At the MACE-MPA-0 (machine-learned potential) level, NaAgHgO2 [I4mm] (at 2.5 GPa) shows a V/N of 15.8 Å3/atom.
According to vdW-DF-C09, Cd₅STe₄ [R3m, no. 160] (-1.6% uniaxial strain along [11-20]) has a calculated direct band gap of 0.252 eV.
According to PET-OMat-S (machine-learned potential), CsGeI₃ [P2₁/m, no. 11] has a ΔEf of -0.96 eV/atom.
According to DFT-PBE, Al₂Cd₄AgIr [R3m, no. 160] (at 15 GPa) has a V/N of 16.4 Å3/atom.
According to LDA+U, CuCo₂Li₃O₆ [C2/m, no. 12] (remark: doubtful) has a magnetic moment of 0.50 Bohr magnetons per atom.
According to DFT-PBE, ZrBaO₂Cl₂ [P4mm, no. 99] (at 16 GPa) has a calculated direct band gap of 2.316 eV.
At the DFT-PBEsol level, AlMnY [P4/nmm, no. 129] (on the lattice of YMnSi) shows a DOS near EF (about ±0.2 eV) of 1.014 states/eV per atom, an electron spin polarization in an energy window around EF of -28.30 % and a largest on-site spin moment of 2.179 Bohr magnetons.
At the PET-OMAD-S+D3(BJ) (machine-learned potential) level, Ga₃Al₃As₄P₂ [Cm, no. 8] shows an elastic Debye temperature θD of 359.6 K.
At the vdW-DF level, Ir₂CoSi₆ [P3̄m1, no. 164] shows a DOS near EF (about ±0.2 eV) of 0.330 states/eV per atom.
At the r2SCAN+rVV10 level, Ta₃WSTe₇ [Pm, no. 6] shows a ΔEf of -0.37 eV/atom.
According to DFT-PBE, Sr₂OI₂ [Ibam, no. 72] (+1% biaxial strain in the (100) plane) has a V/N of 33.1 Å3/atom. Measurements on unstrained Sr2OI2 (Ibam) find a volume of 31.09 Å³/atom (173 K, diffraction).
According to DFT (LDA), B₂NP [P6̄m2, no. 187] has a ΔEf of 0.06 eV/atom.
At the DFT (LDA) level, BiSnMn [Fmmm, no. 69] (-1.5% biaxial strain in the (010) plane) shows a DOS near EF (about ±0.2 eV) of 0.595 states/eV per atom, an electron spin polarization in an energy window around EF of -10.31 %, a largest on-site spin moment of 3.254 Bohr magnetons, an E_strained − E_unstrained of 3.899 meV per atom and a mean in-plane normal stress in the tension-positive convention of -1.954 GPa.
According to DFT-r2SCAN, AlIn₇As₈ [Pmm2, no. 25] (+3% biaxial strain in the (001) plane) has an E_strained − E_unstrained of 12.11 meV per atom and a mean in-plane normal stress in the tension-positive convention of 2.264 GPa.
At the RPBE level, ZnCdMg₂Se₄ [R3̄m, no. 166] shows a C33 of 107.8 GPa, a C44 of 33.93 GPa, a νH of 0.257, a polycrystalline longitudinal sound velocity of 4.593 km s⁻¹, a transverse sound velocity vt of the polycrystalline aggregate of 2.627 km s⁻¹ and an elastic Debye temperature θD of 308.8 K.
At the HSE06@PBE level, In₄Te₂SeS [Cm, no. 8] shows a calculated bandgap energy of 0.82 eV.
According to DFT-r2SCAN, Y2Sc2InN5 [R3m] has a V/N of 13.0 Å3/atom.
According to DFT-PBEsol, CaMg₂PBi [P3m1, no. 156] (+3.6% biaxial strain in the (11-20) plane) has a lattice strain Δd/d0 of the (112̄0) planes of -2.377 %.
At the DFT-PBE level, L12 Pd₃Fe (+2.4% biaxial strain in the (110) plane) shows a DOS near EF (about ±0.2 eV) of 0.833 states/eV per atom, a mean carrier speed at the Fermi energy of 3.048 10⁵ m/s, an electron spin polarization in an energy window around EF of -46.59 %, a largest on-site spin moment of 3.398 Bohr magnetons, an E_strained − E_unstrained of 15.47 meV per atom and a mean in-plane normal stress in the tension-positive convention of 6.726 GPa. In the lab, unstrained Pd3Fe (Cu3Au type, Pm-3m) shows an ordered moment of 3.1 μB (for Fe, atomically ordered, neutron diffraction).
At the DFT-PBE level, ZnSiN₂ [R3m, no. 160] (+0.5% biaxial strain in the (0001) plane) shows a V/N of 10.9 Å3/atom.
At the EAM (force field) level, Mo₃W₅ [P2, no. 3] shows a minimum optical phonon frequency ω_min at the Γ point (imaginary modes negative) of 96.51 cm-1.
At the PBE+D3(BJ) level, Pb₂BaSrS₆ [I4̄2m, no. 121] (remark: doubtful) shows a DOS near EF (about ±0.2 eV) of 0.046 states/eV per atom.
At the PBE+D3(BJ) level, SnNbS₄ [P2/m, no. 10] (-0.75% uniaxial strain along [010]) shows a DOS near EF (about ±0.2 eV) of 0.434 states/eV per atom and a uniaxial tensile stress (negative in compression) of -0.816 GPa.
According to DFT-PBE, a two-dimensional structure of NbScSe₂Te₂ has a vacuum work function of 5.06 eV.
According to DFT-PBEsol, PtMo [P6̄m2, no. 187] has a crystallographic density Dx of 16.12 g/cm3, an average nearest-neighbor distance of 2.757 Å, a unit-cell parameter a of 2.779 Å, a lattice parameter c of 4.483 Å and a ⟨dNN⟩ (Pt site, 12-fold coordination) of 2.768 Å. As measured, PtMo (phase not stated) has a density of 15.7 g/cm³ (approximate).
At the DFT-PBEsol level, Pb₂SeTe [R3̄m, no. 166] shows a crystallographic density Dx of 8.370 g/cm3, an average nearest-neighbor distance of 3.101 Å, a unit-cell parameter a of 4.434 Å, a lattice parameter c of 21.71 Å and a ⟨dNN⟩ (Pb site, 6-fold coordination) of 3.136 Å.
At the DFT-r2SCAN level, Ti₂HfBa₃O₉ [Pmm2, no. 25] (-0.8% uniaxial strain along [010]) shows a unit-cell parameter a of 4.069 Å, a unit-cell parameter b of 11.97 Å, a lattice parameter c of 4.144 Å, a crystallographic density Dx of 6.828 g/cm3, an average nearest-neighbor distance of 2.121 Å and a min. O–1NN distance of 1.833 Å.
At the TPSS level, MnCoPtNi [Pmm2] (+1% biaxial strain in the (100) plane, other dimensions held) shows a magnetic moment of 1.56 Bohr magnetons per atom.
According to r2SCAN+D3(BJ), In₆N₅P [Cm, no. 8] has a calculated bandgap energy of 0.00 eV.
At the DFT-PBE level, SnSiO₄ [C2, no. 5] (+3% biaxial strain in the (100) plane) shows a d_max from Si to its first coordination shell of 1.642 Å and a lattice strain Δd/d0 of the (100) planes of -0.414 %.
At the HSE06@PBE level, a two-dimensional structure of Al₃TeSeS shows an E_vac − E_CBM of 3.57 eV.
According to PBE0@PBE, AlGa₃In₂P₆ [P3m1, no. 156] has a calculated direct band gap of 2.300 eV.